Calculated properties

Ag2O3 (No. 43), +2% biaxial strain in the (100) plane
functional: DFT-PBEsol
volume: 12.6 Å³ per atom
experiment: unstrained Ag2O3 (Fdd2): volume 12.36 Å³/atom (diffraction)

YFeO3 (R-3c)
functional: MACE-MPA-0 (machine-learned potential)
volume: 11.8 Å³ per atom
experiment: YFeO3 (Pnma): volume 11.19 Å³/atom (diffraction)

Sr3PbO4 (No. 221)
functional: DFT-HSE06
volume: 17.3 Å³ per atom

HfTi3Se8 (No. 12), at 1.5 GPa
functional: DFT-PBEsol
volume: 21.1 Å³ per atom

ZrTiVN3 (No. 156)
functional: DFT-PBEsol
volume: 9.8 Å³ per atom

LiS (No. 216)
functional: DFT-PBEsol
volume: 20.1 Å³ per atom

TaV2Ni6Mg3 (No. 65)
functional: r2SCAN+rVV10
volume: 12.9 Å³ per atom

Eu3SnZnTe5 (No. 160), -1.5% biaxial strain in the (0001) plane
functional: DFT-PBEsol
volume: 30.0 Å³ per atom